First-principles data

Calculations on an ultrathin sheet of SiP in R-3m (3 layers) with GLLB-SC yield a calculated min. direct gap of 2.786 eV. In experiments on bulk SiP (Cmc21), the band gap is 1.71 eV.